Q: What does DFT-PBEsol give for a neutral Ca vacancy (10-fold site) in Ca3P2O8 (R-3m) (52-atom cell)?
A: The mean outward shift of the defect site's first shell of neighbours is 0.098 Å and the largest shift of a host atom is 0.441 Å.

Task: estimate the DFT (LDA) result for a (110)-oriented surface of AlAs (8.1 Å film) (remark: doubtful: it includes the strain energy of another functional's geometry).
Answer: surface energy 0.88 J/m²

Experiment gives NiB (Cmcm) a formation enthalpy of -46 kJ/mol (quoted from thermochemical reference data).
Task: estimate the DFT-PBE result for CrB-type NiB (remark: doubtful: it includes the strain energy of another functional's geometry).
Answer: formation energy -0.24 eV per atom

Task: estimate the DFT-r2SCAN result for TaV$_{4}$Mo (No. 216) (remark: doubtful: the average over energy may be far from the value at the Fermi level itself, and can even change the other way).
Answer: density of states within about 0.4 eV of the Fermi level 0.582 states/eV per atom

Task: estimate the DFT-PBE result for the (11-20) surface of 2H-LiNbS2 (P63/mmc) (6.7 Å film).
Answer: electron affinity 3.92 eV

Task: estimate the DFT-PBEsol result for a (10$\bar{1}$0)-oriented surface of CoAg (No. 166) (5.4 Å film).
Answer: magnetic moment 0.88 μB per atom

When bulk ZnSnSb2 (chalcopyrite, I-42d) is measured, the band gap is 0.4 eV.
Q: What does HSE03 give for a (110)-oriented surface of chalcopyrite ZnSnSb$_{2}$ (8.9 Å film)?
A: The computed smallest direct gap is 0.945 eV.

Q: What does DFT-PBEsol give for a substitutional Ti impurity at the Zr site (Ti$_\text{Zr}$) in ordered Hf$_{0.6}$Zr$_{0.4}$N (No. 12) (1 in 6)?
A: The density of states within about 0.4 eV of the Fermi level is 0.318 states/eV per atom.

Q: What does r²SCAN+D3(BJ) give for a substitutional Cl impurity at the S site (Cl$_\text{S}$) (site 1 of 4) in ordered In$_{0.25}$Ga$_{0.75}$S (No. 156) (2.78% Cl) (remark: doubtful: the moment doesn't fit the electron count, so bands are partly filled on this k-mesh)?
A: The computed widest gap near the Fermi level is 1.564 eV and the computed gap between filled and empty levels is 0.000 eV.

Q: What does DFT-PBE give for a (110)-oriented surface of CsCl-type KI (15.4 Å film)?
A: The mean distance to the nearest neighbour is 3.710 Å, the distance between the film's outermost nuclei is 12.36 Å and the shortest distance between two atoms is 3.650 Å.

Task: estimate the r²SCAN+D3(BJ) result for a two-dimensional structure of HfPtS$_{2}$Se$_{2}$ (No. 6) (2 layers) (remark: doubtful).
Answer: ionization energy 5.37 eV

As measured, bulk HgSe (F-43m) has a band gap of 0.0 eV (zero-gap material).
Q: What does DFT-HSE06 give for a (110)-oriented surface of zincblende HgSe (10.9 Å film)?
A: The computed smallest direct gap is 0.990 eV.

Task: estimate the rev-vdW-DF2 result for P substituting for Se (next to 3 Pt) in TaPtSe4 (P-3m1) (1 in 16).
Answer: substitution energy 0.56 eV

Task: estimate the DFT-HSE06 result for ordered NaBr$_{0.5}$Cl$_{0.5}$ (No. 123) (remark: doubtful: it includes the strain energy of another functional's geometry).
Answer: energy of mixing from NaCl and NaBr in the Fm-3m structure 11.87 meV/atom

Task: estimate the DFT-r2SCAN result for the (110) surface of RuNiAl2 (P4/mmm) (12.6 Å film).
Answer: work function 4.84 eV

Q: What does DFT (LDA) give for Ti2S3Te (P3m1)?
A: The volume is 19.6 Å³ per atom.

Task: estimate the DFT-PBEsol result for Zn substituting for Ga (site 1 of 2) in Ga2AlP3 (P3m1) (1 in 8).
Answer: lattice constant a 3.847 Å, lattice constant c 9.429 Å, mean distance from the doped site to its 4 nearest neighbours 2.339 Å and change in volume per atom -0.346 %

Q: What does DFT-PBEsol give for Pd$_{12}$ZrGe$_{2}$Si$_{3}$ (No. 174) (remark: doubtful: it includes the strain energy of another functional's geometry)?
A: The formation energy is -0.67 eV per atom.

Task: estimate the DFT-r2SCAN result for a (11$\bar{2}$0)-oriented surface of R8 Si (7.0 Å film, hydrogen-capped).
Answer: surface energy relative to the bulk and H2 molecules 0.055 J/m²

Task: estimate the rev-vdW-DF2 result for a two-dimensional structure of BiSbSe$_{3}$ (No. 160) (1 layer) (remark: doubtful).
Answer: electron affinity 5.13 eV

Q: What does MACE-MPA-0 (machine-learned potential) give for a (110)-oriented surface of zircon-type ThSiO$_{4}$ (5.0 Å film)?
A: The surface energy is 1.11 J/m².

Q: What does vdW-DF-cx give for Fe$_{4}$Pt$_{5}$Ni$_{7}$ (No. 35)?
A: The density of states within about 0.4 eV of the Fermi level is 0.936 states/eV per atom, the spin polarisation near the Fermi level is -48.00 % and the largest spin moment on one atom is 3.081 μB.

Task: estimate the DFT-PBEsol result for neutral Sb on the In site (Sb$_\text{In}$) (site 6 of 6) in In$_{6}$As$_{5}$Sb (No. 156) (36-atom cell).
Answer: mean outward shift of the defect site's first shell of neighbours 0.119 Å and largest shift of a host atom 0.127 Å

Q: What does DFT-PBEsol give for ordered Ge$_{0.25}$Si$_{0.75}$ (No. 10) (remark: doubtful: the gap is so narrow that the bands may be crossed or inverted)?
A: The computed band gap is 0.13 eV.

Task: estimate the PBE+D3(BJ) result for a substitutional Cl impurity at the Se site (Cl$_\text{Se}$) (site 3 of 4) in ordered W$_{0.75}$Mo$_{0.25}$Se$_{2}$ (No. 25) (1 in 16) (remark: doubtful).
Answer: net spin moment of the cell 0.184 μB and largest spin moment on one atom 0.035 μB

Task: estimate the DFT-PBEsol result for Co$_{5}$Pt (No. 10).
Answer: volume 11.3 Å³ per atom

Q: What does DFT-PBE give for a substitutional As impurity at the S site (As$_\text{S}$) (6-fold site) in a sheet of GeBi$_{2}$S$_{2}$Te$_{2}$ (1 in 8) (remark: doubtful: the moment doesn't fit the electron count, so bands are partly filled on this k-mesh)?
A: The net spin moment of the cell is 0.775 μB and the largest spin moment on one atom is 0.106 μB.

When undoped Bi2Te3 (tetradymite-type, R-3m) is measured, the band gap is 0.13 eV (300 K).
Q: What does r²SCAN+D3(BJ)-ATM give for a substitutional Cl impurity at the Te site (Cl$_\text{Te}$) (3-fold site) in Bi$_{2}$Te$_{3}$ (No. 166) (1 in 21)?
A: The computed widest gap near the Fermi level is 0.522 eV and the computed gap between filled and empty levels is 0.000 eV.

Task: estimate the PBE+D3(BJ) result for ordered Sn$_{0.5}$Ge$_{0.5}$S$_{0.5}$Se$_{1.5}$ (No. 156) (under -1.6% of biaxial strain in the (0001) plane).
Answer: lattice constant a 3.623 Å and lattice constant c 12.00 Å

In experiments on C (graphene, P63/mmc), the work function is 4.34 eV (monolayer, film).
Q: What does DFT (LDA) give for a sheet of graphite (C) (P63/mmc) (2 layers) (remark: doubtful)?
A: The work function is 4.67 eV.

Q: What does optB88-vdW give for a (100) film of PdNiGeSi (about 8 Å thick (on the ordered crystal's own axes))?
A: The density of states within about 0.2 eV of the Fermi level is 0.440 states/eV per atom.

Task: estimate the PBE+D3 result for a (010)-oriented surface of BaSnS$_{2}$ (No. 14) (18.0 Å film).
Answer: electron affinity 1.85 eV